First-principles data

Crystal & Space group & lab value & Functional & Remark & Maximum zone-center phonon frequency (no LO-TO splitting) [cm⁻¹] \\
\hline
Na3Li2Cu3Ti4O12 & Cmcm & - & r2SCAN+U & without LO-TO splitting & 772 \\
MnTiSiO5 & P-1 & - & r2SCAN+U & without LO-TO splitting & 993 \\
Mg$_{2}$Hf$_{3}$O$_{8}$ & P4$_{3}$32 & - & r2SCAN0 & without LO-TO splitting & 729 \\
CrTiSbO$_{6}$ & P2/c & - & PBEsol+U & without LO-TO splitting & 735 \\
CaAgVO$_{4}$ & Pnma & - & r2SCAN & without LO-TO splitting & 889 \\
RbTiO(NO$_{3}$)$_{3}$ & P2$_{1}$ & - & r2SCAN+rVV10 & without LO-TO splitting & 1619 \\
WMn$_{2}$P$_{12}$ & C2/c & - & r2SCAN & without LO-TO splitting & 532 \\
Hf$_{2}$TeO$_{6}$ & P2$_{1}$/c & - & r2SCAN+D4 & without LO-TO splitting & 801 \\
NaReO4 & I41/a & - & r2SCANh & without LO-TO splitting & 1013 \\
tantalum dioxybromide & P6/mmm & - & r2SCAN & without LO-TO splitting & 931 \\
CPN$_{3}$ & I2$_{1}$2$_{1}$2$_{1}$ & - & HSE06 & without LO-TO splitting & 2301 \\
sillenite-type bismuth silicon oxide & - & highest zone-centre phonon = 822 cm⁻¹ (90 K, infrared reflectivity) & r2SCANh & without LO-TO splitting & 848 \\
Mg$_{3}$NiO$_{4}$ & Pm$\bar{3}$m & - & r2SCAN+U & without LO-TO splitting & 537 \\
BiTiF7 & P21 & - & r2SCAN & without LO-TO splitting & 644 \\
La$_{6}$O$_{8}$(O$_{2}$) & P$\bar{3}$1m & - & r2SCAN & without LO-TO splitting & 981 \\
YNbO$_{2}$(SeO$_{3}$)$_{2}$ & Cmce & - & r2SCAN & without LO-TO splitting & 951 \\
CaMn(CO3)2 & P-3 & - & r2SCAN+U & without LO-TO splitting & 1404 \\
SrPo2O2(BO3)2 & R-3m & - & r2SCAN+rVV10 & without LO-TO splitting & 1373 \\
CaAlO(BO3) & C2/c & - & r2SCAN & without LO-TO splitting & 1386 \\
tungsten sulfoselenide & P31m & WSeS (Janus 2H-type monolayer, P3m1): highest zone-centre phonon = 420 cm⁻¹ (monolayer, 298 K, Raman) & r2SCAN+rVV10 & without LO-TO splitting & 419 \\
molybdenum trioxide & P$\bar{1}$ & MoO3 (orthorhombic alpha, Pnma): highest zone-centre phonon = 994 cm⁻¹ (powder, micro-Raman) & r2SCAN & without LO-TO splitting & 1027 \\
Sc$_{4}$TaNb$_{3}$O$_{16}$ & Pmm2 & - & PBEsol & without LO-TO splitting & 817 \\
LaGa$_{2}$AlN$_{4}$ & P3$_{1}$21 & - & r2SCAN & without LO-TO splitting & 768 \\
Na$_{2}$CuTiO$_{4}$ & P$\bar{1}$ & - & r2SCAN & without LO-TO splitting & 661 \\
Gd$_{4}$W$_{4}$SiO$_{20}$ & I4$_{1}$/a & - & r2SCAN & without LO-TO splitting & 953 \\
LuYB$_{2}$O$_{6}$ & C2/m & - & r2SCAN0 & without LO-TO splitting & 1260 \\
Ta$_{3}$V$_{5}$O$_{20}$ & P1 & - & r2SCAN+U & without LO-TO splitting & 1064 \\
GeSi$_{2}$O$_{6}$ & C2/c & - & r2SCAN & without LO-TO splitting & 1129 \\
BaSr$_{7}$Ac$_{8}$Ga$_{8}$Ti$_{8}$O$_{48}$ & F$\bar{4}$3m & - & PBE0 & without LO-TO splitting & 809 \\
K$_{2}$AgAuS$_{2}$ & P2$_{1}$/c & - & r2SCANh & without LO-TO splitting & 340 \\
Ga$_{2}$Se$_{5}$ & C2 & - & r2SCANh & without LO-TO splitting & 310 \\
Mg$_{2}$Ga$_{2}$(CN$_{2}$)$_{5}$ & P$\bar{1}$ & - & r2SCANh & without LO-TO splitting & 2342 \\